At the LDA level, orthorhombic OSn (Pmn21, No. 31) (under biaxial strain of -1.2% in the (010) plane) shows a lowest Γ-point phonon frequency excluding acoustic modes (imaginary reported as negative) of 99.07 1/cm.
According to PET-OMat-S (machine-learned potential), rhombohedral FePd (R-3m, No. 166) has an E_form of 0.00 eV atom⁻¹.
At the SevenNet-l3i5 (machine-learned potential) level, monoclinic MoNbO8Ti2 (C2/m, No. 12) (at 4 GPa) shows a volume of 11.4 Å³/atom.
At the PET-OMAD-S (machine-learned potential) level, PdAg2Cu3Sn2 (Pm) shows a G_Hill of 38.97 GPa, a polycrystalline Young's modulus (Hill) of 105.1 GPa, a ν_H of 0.349, a polycrystalline longitudinal sound velocity of 4.092 km s⁻¹, a polycrystalline transverse sound velocity of 1.973 km s⁻¹ and a θ_D from the mean sound velocity of 264.5 K.
According to GGA-PBE, Cu3Au-type InPt3 has a bulk modulus of 198 GPa.
According to r²SCAN, monoclinic C5Nb4Ta (C2/m, No. 12) has a N(E) within ~0.2 eV of E_F of 0.335 states/eV per atom.
At the GGA-PBEsol level, orthorhombic AsCaIMg (Pmm2, No. 25) (under biaxial strain of +1% in the (001) plane) shows a longest Ca–X distance (X = first-shell neighbor) of 3.133 Å and an ε_⊥ (normal to the (001) plane) of -1.422 %.
At the PET-OMAD-S (machine-learned potential) level, trigonal C2N2TiW3 (P3m1, No. 156) (+1.6% [1-100] uniaxial strain) shows a volume of 10.2 Å³/atom.
At the GGA-PBEsol level, α-AlLiO2 ((0001)-plane biaxial strain: +2.4%, cell clamped out of plane) (remark: without LO-TO splitting) shows a maximum zone-center phonon frequency (no LO-TO splitting) of 684 1/cm.
At the vdW-DF-cx level, CdHgSSe (Pmm2) (+3.6% biaxial strain in the (001) plane) shows a volume of 26.8 Å³/atom.
At the PBE+U level, tetragonal CuO6Pb2Te (I4/m, No. 87) (under biaxial strain of -1% in the (001) plane) shows a magnetic moment per atom of 0.10 μB/atom.
According to GGA-PBEsol, hexagonal CO2 (P6422, No. 181) has an E_form of -0.75 eV atom⁻¹.
According to GGA-PBEsol, Li2AlInTe4 (I-4) has a volume of 31.0 Å³/atom.
According to rev-vdW-DF2, monoclinic O6SSn3 (P21/m, No. 11) has a D_calc of 5.186 g cm⁻³, an average nearest-neighbor distance of 1.844 Å, a unit cell dimension a of 7.042 Å, a b of 5.584 Å, a c of 8.029 Å and an angle β between the conventional lattice vectors a and c of 100.8 degrees. Experiment gives O6SSn3 (orthorhombic) a density of 4.51 g/cm³ (calculated from X-ray cell).
According to PET-OMat-S (machine-learned potential), rhombohedral GeTe has a volume of 28.3 Å³/atom. Experiment gives GeTe (Fm-3m) a volume of 27.16 Å³/atom (diffraction).
At the CHGNet 0.3.0 (machine-learned potential) level, hexagonal GeSi (P-6m2, No. 187) (under biaxial strain of +0.8% in the (10-10) plane) (remark: without LO-TO splitting) shows a maximum zone-center phonon frequency (no LO-TO splitting) of 357 1/cm. In the lab, Si0.5Ge0.5 (diamond-type random alloy, Fd-3m) shows a highest zone-centre phonon of 490 cm⁻¹ (film, 300 K, Raman scattering).